We ran HSE06 on Zn₃Y₂Mn (No. 123) (remark: doubtful) and found that its V/N is 20.6 Å^3/atom.
When Hf2GeN4 (I-42d) (+2.4% uniaxial strain along [001]) is calculated with PBEsol, the minimum optical phonon frequency ω_min at the Γ point (imaginary modes negative) is 75.43 1/cm, the ε_∞ (isotropic average) is 7.713, the directionally averaged long-wavelength refractive index is 2.777 and the linear birefringence (e-ray index minus o-ray index) is 0.136.
We ran PET-OMAD-S (machine-learned potential) on antifluorite lithium oxide (uniaxial strain ∥ [001]: +3%) (remark: without LO-TO splitting) and found that its highest optical phonon frequency at Γ is 537 1/cm. Experiment gives unstrained Li2O (antifluorite, Fm-3m) a highest zone-centre phonon of 520 cm⁻¹ (powder, Raman spectroscopy).
When MgCu₄In (No. 216) is calculated with r²SCAN, the minimum optical phonon frequency ω_min at the Γ point (imaginary modes negative) is 96.72 1/cm.